Computed values

crystal	symmetry	case	experimental value	theory	remark	result
Ba1 Cu1 Pt1	P-6m2	substitutional lanthanum impurity at the barium site (La_Ba), 1 in 8	-	SOGGA	-	substitutional energy -0.75 eV
Hg1 Zr1	P4/mmm	substitutional titanium impurity at the zirconium site (Ti_Zr), 1 in 16	-	HSE06	-	largest local spin magnetic moment μ_spin 1.516 μB
GaAl5P6	P-4m2	B substituting for Al (site 3 of 3), 1 in 20	-	HSE06	-	calculated largest energy gap near the Fermi level 2.173 eV; calculated HOMO-LUMO energy gap ΔEHL 2.173 eV
La1 Rb1 S2(11-20)	R-3m	6.4 Å film	La1 Rb1 S2 (R-3m): optical gap 3.84 eV (at room temperature, from photoluminescence excitation spectra, on an Eu-doped single crystal)	r²SCAN+D4	-	calculated electronic band gap 2.28 eV
PtPdNi2Si3Ge	Pm	-	-	MACE-MPA-0 (machine-learned potential)	-	cell volume per atom 13.9 Å^3/atom
Ac1 Bi1 Na2 Se4	P2/m	substitutional hafnium impurity at the actinium site (Hf_Ac), 1 in 4	-	r2SCAN	-	lattice constant a 7.402 Å; unit-cell edge length b 4.378 Å; c-axis length 7.363 Å; average distance from the dopant site to its 6 nearest neighbors 2.727 Å; volume change per atom -2.405 %
O3 Pb1 Zr1(110)	P21/c	8.7 Å film	-	HSE06	-	electron affinity χ 2.43 eV
Hg1 O3 Zn2(010)	Fdd2	5.1 Å film	-	HSE06	-	calculated lowest direct bandgap 3.188 eV
Co5 Fe3	P4mm	substitutional molybdenum impurity at the iron site (Mo_Fe) (site 1 of 3), 1 in 12	-	vdW-DF2	doubtful: it includes the strain energy of another functional's geometry	substitutional energy 0.94 eV
Ge2 Mg1 O6 Sn1	R3	substitutional gallium impurity at the germanium site (Ga_Ge) (site 2 of 2), 1 in 8	-	HSE06	-	calculated largest energy gap near the Fermi level 3.552 eV; calculated HOMO-LUMO energy gap ΔEHL 0.000 eV
Cd4 Ge1 Se6	Cc	substitutional gallium impurity at the cadmium site (Ga_Cd) (site 2 of 4), 1 in 16	undoped Cd4 Ge1 Se6 (Cc): band gap 1.77 eV (single crystal, direct, photocurrent quantum yield spectra)	r²SCAN+D3(BJ)	-	calculated largest energy gap near the Fermi level 0.983 eV; calculated HOMO-LUMO energy gap ΔEHL 0.000 eV
Nb3WSi2C6	P3m1	Sn substituting for Si (site 1 of 2), 1 in 6	-	optB88-vdW	doubtful: it includes the strain energy of another functional's geometry	substitutional energy 1.18 eV
In6 P1 Sb5(100)	C2	6.8 Å film	-	HSE06	-	calculated electronic band gap 0.82 eV
Ag1 Br1 Cl1	-	neutral silver monovacancy (V_Ag) in a sheet, 36-atom cell, from the pure elements	-	PET-OMat-S (machine-learned potential)	-	energy of formation 1.46 eV
In3Ga3N4As2	Cm	neutral In-on-Ga antisite (next to 4 N), 36-atom cell	-	r²SCAN+SOC	-	DOS within ~0.4 eV of EF 0.065 states/eV per atom
Ca6 Ni1 Sb2	P-62m	-	-	HSE06	-	DOS within ~0.4 eV of EF 0.485 states/eV per atom
IrZn2Ge	P63/mmc	-	-	LDA+SOC	-	cell volume per atom 14.8 Å^3/atom
Au2 In1 Lu2(100)	P4/mbm	7.7 Å film	-	HSE06	doubtful	DOS within ~0.2 eV of EF 0.549 states/eV per atom
Bi1 C1 O3	-	neutral carbon monovacancy (V_C) in a sheet, 40-atom cell	-	LDA	-	M_tot per cell 4 μB; largest local spin magnetic moment μ_spin 0.847 μB
P1 Ru1 Ta1	Pnma	neutral tantalum monovacancy (V_Ta), 24-atom cell	-	r²SCAN+SOC	-	DOS within ~0.4 eV of EF 0.462 states/eV per atom
Pd3Ni4	R3m	(11-20) surface, 6.6 Å film	-	PBEsol	-	DOS within ~0.2 eV of EF 1.709 states/eV per atom; near-EF spin polarization -70.12 %; largest local spin magnetic moment μ_spin 0.932 μB
Ga4P2AsSb	P2221	Sn substituting for As, 1 in 4	-	TM	doubtful: it includes the strain energy of another functional's geometry	substitutional energy 1.70 eV
Ca2 Ga4 In1 Pt3	P-4m2	-	-	HSE06	-	DOS within ~0.4 eV of EF 0.376 states/eV per atom
Ag3 Hf1(100)	P4/nmm	8.0 Å film	-	HSE06	-	calculated electronic band gap 0.00 eV